Computed values

When K2MgSnF6 in C2/m is calculated with GGA-PBE, the energy of formation is -2.78 eV/atom. We ran HSE06@PBE on tetragonal AlAsS₂Se₂ in P-4, No. 81 and found that its theoretical band gap is 1.96 eV. We ran GGA-PBE on tetragonal BaO₆PbSn₂ in P4/nbm, No. 125 and found that its mean electron mass is 0.51 m_e. In the lab, O2Sn (tetragonal, P42/mnm) shows a band gap of 3.6 eV. When trigonal O₂Sn in P3₂21, No. 154 is calculated with PBE0@PBE, the theoretical smallest direct gap is 4.019 eV. We ran GGA-PBE on orthorhombic Mg₂O₄Zr in Imma, No. 74 (+1% uniaxial strain parallel to [010]) and found that its mean electron mass is 1.23 m_e. We ran PET-OMat-S (machine-learned potential) on tetragonal CoCuNi in I4mm, No. 107 and found that its bulk modulus is 175 GPa. When hexagonal AgAu₂Sn in P-6m2, No. 187 ((0001)-plane biaxial strain: +2%) is calculated with PET-OMAD-S (machine-learned potential), the volume is 21.6 Å³/atom. When orthorhombic NbO₈Ti₃ in C222, No. 21 ((001)-plane biaxial strain: +0.5%) is calculated with GGA-PBE, the longest distance from O to its first shell of neighbours is 2.025 Å and the strain normal to the (001) plane is -0.564 %. We ran RPBE on tetragonal Li₆O₄Zn in P4₂/nmc, No. 137 (remark: without LO-TO splitting) and found that its top optical phonon is 660 cm-1. When tetragonal AuGaScY in P4₂/mmc, No. 131 is calculated with GGA-PBEsol, the volume is 20.6 Å³/atom. In the lab, CaF3K (Pnma) shows a refractive index of 1.388 (at 589 nm). When cubic CaF₃K in Pm-3m, No. 221 is calculated with PBEsol+D3(BJ), the lowest optical phonon at the zone centre (negative if imaginary) is -31.14 cm⁻¹, the mean electronic relative permittivity is 2.094, the long-wavelength refractive index (mean over directions) is 1.447 and the birefringence (extraordinary less ordinary index) is 0.000. In experiments on unstrained MoN (P63mc), the volume is 10.01 Å³/atom (diffraction). We ran GGA-PBEsol on hexagonal MoN in P6₃/mmc, No. 194 ((0001)-plane biaxial strain: -1.6%) and found that its volume is 9.6 Å³/atom.